First-principles data

Cs2SrCaH6 in Fm-3m was studied in HSE06 hybrid DFT, where its calculated min. direct gap equals 4.093 eV.
Within PET-OMat-S (machine-learned potential), Pd4Au in C2/m (remark: without LO-TO splitting) is found to have a highest phonon wavenumber at q = 0 (without LO–TO splitting) of 202 cm^-1.
LiYSeTe in P3m1 was studied in r²SCAN+rVV10 (remark: doubtful), where its CBM effective mass equals 0.90 m0.
Within MACE-MPA-0 (machine-learned potential), Ti7Ge in Pm-3 is found to have a ΔH_f of -0.2 eV atom⁻¹.
Within DFT (PBEsol), RaCaSe2 in R-3m is found to have a wavenumber of the lowest-lying optical phonon at the Brillouin zone centre (negative if imaginary) of 80.60 cm^-1, a one-third of the trace of the high-frequency dielectric tensor of 5.763, a zero-frequency electronic refractive index (directional average) of 2.401 and an optical anisotropy Δn (n_e − n_o) of 0.044.
Within Stillinger-Weber (force field), Cd4HgTe5 in R3m (at 8 GPa) is found to have a wavenumber of the lowest-lying optical phonon at the Brillouin zone centre (negative if imaginary) of 23.39 cm^-1.
Within r2SCAN meta-GGA, Ag2SbTe in P-6m2 is found to have an atomic volume of 25 Å3/atom.
CdNbCu4 in F-43m was studied in WC, where its density of states N(E) averaged over approximately E_F ± 0.2 eV equals 0.917 states/eV per atom.
Sr2HfPtO6 in C2/m was studied in optB88-vdW (remark: doubtful: it includes the strain energy of another functional's geometry), where its ΔH_f equals -2.8 eV atom⁻¹.
Within r2SCAN meta-GGA, LiHfRhSn in F-43m is found to have a CBM effective mass of 2.36 m0.
SrPd2Au4 in I4/mmm was studied in r2SCAN meta-GGA, where its atomic volume equals 19 Å3/atom.
Within DFT-LDA, Li3NbO4 in I4/mmm (remark: doubtful) is found to have a one-third of the trace of the high-frequency dielectric tensor of 4.912 and a zero-frequency electronic refractive index (directional average) of 2.216.
Within SevenNet-l3i5 (machine-learned potential), Ti6ReMoNi4 in I4/mmm is found to have an atomic volume of 14 Å3/atom.
CdMgPt2Al in I-4m2 was studied in r²SCAN+SOC, where its atomic volume equals 18 Å3/atom.
MgZnSe2 in R3m (at 6 GPa) was studied in r2SCAN meta-GGA, where its length of lattice vector a equals 3.978 angstrom, its cell length c equals 19.60 angstrom, its density equals 4.593 g/cm^3, its average nearest-neighbor distance ⟨d_NN⟩ equals 2.416 angstrom, its minimum first-shell distance around Se equals 2.392 angstrom and its distance from selenium to the furthest atom in its first coordination sphere equals 2.495 angstrom.
Within LDA (VWN), Te2As2S in R-3m (remark: doubtful) is found to have a directionally averaged hole effective mass (harmonic mean) of 0.337 m0.
Within SCAN+rVV10, CsBaP in P4/nmm is found to have an atomic volume of 42 Å3/atom.
Within DFT (PBEsol), silver aluminium diselenide in P3m1 (-0.5% biaxial strain in the (0001) plane) is found to have an atomic volume of 21 Å3/atom. Measurements on unstrained AgAlSe2 (I-42d) find a volume of 23.83 Å³/atom (diffraction).
InAl2GaAs2Sb2 in Pm was studied in HSE06 hybrid DFT, where its directionally averaged hole effective mass (harmonic mean) equals 0.181 m0 and its formation energy referenced to the Pm phases of InGa3As2Sb2 and InAl3As2Sb2 equals 1.982 meV atom⁻¹.
Within MACE-MPA-0 (machine-learned potential), SrNiRuGe2 in I-4m2 (+3% biaxial strain in the (001) plane, other dimensions held) (remark: without LO-TO splitting) is found to have a highest phonon wavenumber at q = 0 (without LO–TO splitting) of 226 cm^-1.
Within rVV10, Nb3Te2 in I4/mmm (+2% biaxial strain in the (001) plane) (remark: doubtful) is found to have an E_strained − E_unstrained of 13.83 meV atom⁻¹.
Rh7Al in Fm-3m was studied in GFN1-xTB (tight binding), where its wavenumber of the lowest-lying optical phonon at the Brillouin zone centre (negative if imaginary) equals 108.6 cm^-1.
VRu2Hg in Fm-3m (at 10 GPa) was studied in DFT (PBEsol), where its calculated band-gap energy equals 0.0 eV.
Within r2SCAN meta-GGA, GaAlN2 in R-3m is found to have a length of lattice vector a of 2.922 angstrom, a cell length c of 14.32 angstrom, a density of 5.868 g/cm^3, an average nearest-neighbor distance ⟨d_NN⟩ of 2.052 angstrom, a minimum first-shell distance around Al of 2.037 angstrom and a distance from aluminum to the furthest atom in its first coordination sphere of 2.037 angstrom.